Simulation summary

PBE predicts that CaMgSi in Pnma (+2.4% uniaxial strain along [001]) has an atomic volume of 23.2 Å3/atom. As measured, unstrained CaMgSi (Pnma) has a volume of 22.68 Å³/atom (100 K, diffraction).
LDA gives HgZn2In in F-43m an atomic volume of 19.3 Å3/atom.
optB88-vdW gives ordered W0.5Mo0.5O3 in Imma (at a pressure of 4 GPa) an atomic volume of 13.8 Å3/atom.
PBE gives ordered Cs0.2Rb0.8 in C2/m an atomic volume of 96.7 Å3/atom.